* hexagonal TaVCo6 in P-6m2, No. 187, at 12 GPa: DFT (r2SCAN) mean atomic volume 10.7 Å3/atom
* tetragonal Ca2ScNbO6 in P4/mmm, No. 123: MACE-MPA-0 (machine-learned potential) mean atomic volume 13.3 Å3/atom
* RhO2, sheet, +2% biaxial strain in its plane: DFT (PBEsol) (remark: without LO-TO splitting) maximum zone-center phonon frequency (no LO-TO splitting) 531 cm-1
* orthorhombic MoVSi2 in Cmmm, No. 65: DFT (PBE) D(E_F) 0.759 states/eV per atom, average Fermi velocity 4.729 10⁵ m/s
* rhombohedral ordered Ge2.5Si0.5N4 in R-3m, No. 166, +1% biaxial strain in the (0001) plane: DFT (PBEsol) mean atomic volume 9.8 Å3/atom
* trigonal CoAl2 in P-3m1, No. 164, at 4 GPa: DFT (r2SCAN) density of states N(E) averaged over approximately E_F ± 0.2 eV 0.441 states/eV per atom, spin polarization P close to the Fermi level -20.54 %, maximum spin magnetic moment on a single atom 0.941 μB
* orthorhombic Ga6AlSb7 in Imm2, No. 44: DFT (r2SCAN) a-axis length 4.347 Å, b-axis lattice constant 30.40 Å, unit-cell parameter c 6.134 Å, density ρ 5.316 g/cc, mean nearest-neighbour distance 2.656 Å, minimum first-shell coordination distance d_min of Al 2.667 Å
* GeSb2Se2Te2, sheet: r²SCAN+SOC calculated band gap 0.21 eV
* tetragonal ordered MgSe0.4Te0.6 in I-4m2, No. 119: DFT (PBEsol) CBM effective mass 0.20 m_0
* bcc vanadium: DFT (LDA) mean atomic volume 12.5 Å3/atom [lab value: volume 13.78 Å³/atom (diffraction)]
* tetragonal Ti2CoCu in P4/mmm, No. 123, +1% biaxial strain in the (100) plane, other dimensions held: DFT (PBEsol) (remark: doubtful) maximum spin magnetic moment on a single atom 0.474 μB
* trigonal Sc2Ge2Te5 in P-3m1, No. 164, -2.4% biaxial strain in the (0001) plane: rev-vdW-DF2 strain perpendicular to the (0001) plane 1.688 %
* rhombohedral zirconium monochloride in R-3m, No. 166: DFT (LDA) D(E_F) 0.332 states/eV per atom, average Fermi velocity 2.271 10⁵ m/s
* Mg2TiSiO6 in R3, +1.2% uniaxial strain along [11-20]: DFT (PBEsol) strain energy E_s 1.232 meV atom⁻¹, longitudinal stress in uniaxial tension (+) or compression (−) 3.807 GPa
* CaIrO3-type sodium magnesium fluoride, started as Cmcm: PET-MAD-S 1.6 (machine-learned potential) formation energy per atom -3.51 eV per atom [lab value: NaMgF3 (Pnma): formation enthalpy -3.557 eV/atom (298 K)]
* trigonal potassium aluminum molybdate in P-3m1, No. 164, at 4.5 GPa: DFT (PBEsol) static relative permittivity 6.7